{"formula": "SrCa₃Pt₂Cu₂Al₈", "sg": "Cm, no. 8", "xc": "r2SCAN+SOC", "remark": "doubtful: it includes the strain energy of another functional's geometry", "enthalpy of formation [eV/atom]": -0.63}
{"formula": "Sc₃Pd₂Zn₃", "sg": "P-62m, no. 189", "xc": "GGA-PBEsol", "lowest optical-branch frequency at the BZ center (negative for an imaginary mode) [cm⁻¹]": 52.54}
{"formula": "Ra2LaOsO6", "sg": "Fm-3m", "case": "(110) surface, 6.1 Å film", "xc": "HSE06", "remark": "not the ground state", "valence band maximum below the vacuum level [eV]": 3.55}
{"formula": "CuC₄NH₃I", "sg": "P-1, no. 2", "case": "isolated sheet, layer count 2", "xc": "rev-vdW-DF2", "calculated direct band gap [eV]": 0.709, "measured": "bulk CuC4NH3I (P-1): optical gap 2.28 eV (powder, diffuse reflectance)"}
{"formula": "HfW₂TiO₈", "sg": "Imm2, no. 44", "case": "neutral Hf antisite on the W site (Hf_W) (site 1 of 2), 36 atoms/cell", "xc": "GGA-PBEsol", "density of states N(E) averaged over approximately E_F ± 0.4 eV [states/eV per atom]": 0.330}
{"formula": "Co₂AlSi₂", "sg": "P-3m1, no. 164", "case": "(10-10) face, 13.5-Å-thick slab", "xc": "GGA-PBEsol", "vacuum work function [eV]": 4.83}
{"formula": "Ge₃SSeTe", "sg": "Cm, no. 8", "case": "(010) face, 7.9-Å-thick slab", "xc": "PET-MAD-S 1.6 (machine-learned potential)", "surface energy per unit area [J m-2]": 0.28}
{"formula": "TiNb₈", "sg": "I4/mmm, no. 139", "case": "Ta dopant on a Nb site (Ta_Nb) (next to 6 Nb and 2 Ti), site fraction 1/24", "xc": "GAM", "density of states N(E) averaged over approximately E_F ± 0.4 eV [states/eV per atom]": 1.526}
{"formula": "Hf₂ZrSnS₈", "sg": "C2/m, no. 12", "case": "isolated sheet, layer count 1", "xc": "rVV10", "enthalpy of formation [eV/atom]": -1.29}
{"formula": "CsRhSe2", "sg": "P-3m1", "case": "(11-20) surface, 11.6 Å film", "xc": "GGA-PBEsol", "valence band maximum below the vacuum level [eV]": 3.04}
{"formula": "Ca₅Ag", "sg": "P4/mmm, no. 123", "case": "(110) face, 10.6-Å-thick slab", "xc": "r²SCAN", "vacuum work function [eV]": 2.80}
{"formula": "CaTiF₆", "sg": "Fm-3m, no. 225", "case": "(110) face, 11.6-Å-thick slab", "xc": "HSE12s", "valence band maximum below the vacuum level [eV]": 10.89}